Computed values

ZnBe2Nb2 [P4/mbm]; r2SCAN meta-GGA; shear elastic modulus: 101 GPa; Young's modulus: 252 GPa
RuGdGe [Pnma]; r2SCAN meta-GGA; shear elastic modulus: 52 GPa; Young's modulus: 136 GPa
Zn3Ir2Ba [P6/mmm]; r2SCAN meta-GGA; shear elastic modulus: 41 GPa; Young's modulus: 108 GPa
AlBO3 [P21/c]; r2SCAN meta-GGA; shear elastic modulus: 78.7 GPa; Young's modulus: 188 GPa
layered hexagonal MoMgN2; GGA-PBE; shear elastic modulus: 184.7 GPa; Young's modulus: 443 GPa
CuCoO4H2 [Pmc21]; r²SCAN+rVV10; shear elastic modulus: 87 GPa; Young's modulus: 217 GPa
δ′-NbN; r2SCAN meta-GGA; shear elastic modulus: 213 GPa; Young's modulus: 527 GPa [observed: NbN (hexagonal epsilon, P63/mmc): shear modulus 201 GPa (ceramic, 300 K, ultrasonic measurements); NbN (ε, hexagonal, P63/mmc): Young's modulus 480 GPa]
Ni3AlH [Pm-3m]; r2SCAN meta-GGA; shear elastic modulus: 105 GPa; Young's modulus: 269 GPa
rock-salt NbC [Fm-3m]; r2SCAN meta-GGA; shear elastic modulus: 215 GPa; Young's modulus: 524 GPa [observed: shear modulus 188 GPa (B1, 300 K), Young's modulus 580 GPa]
ScNiAl2 [Cmcm]; r2SCAN meta-GGA; shear elastic modulus: 73 GPa; Young's modulus: 180 GPa
LuAuIn [P-62m]; r2SCAN meta-GGA; shear elastic modulus: 45 GPa; Young's modulus: 117 GPa
AlNiTh [P-62m]; r2SCAN meta-GGA; shear elastic modulus: 49 GPa; Young's modulus: 128 GPa
FeWB [Pnma], without spin polarization; r2SCAN meta-GGA; shear elastic modulus: 177 GPa; Young's modulus: 456 GPa
ordered Na0.5Li0.5GdO2 [P21]; r2SCAN meta-GGA; shear elastic modulus: 47 GPa; Young's modulus: 122 GPa
Cu2BaSe2 [I4/mmm], without spin polarization; r2SCAN meta-GGA; shear elastic modulus: 22 GPa; Young's modulus: 60 GPa
AlZnAu2La2 [Pmc21], without spin polarization; r2SCAN meta-GGA; shear elastic modulus: 19.1 GPa; Young's modulus: 52.7 GPa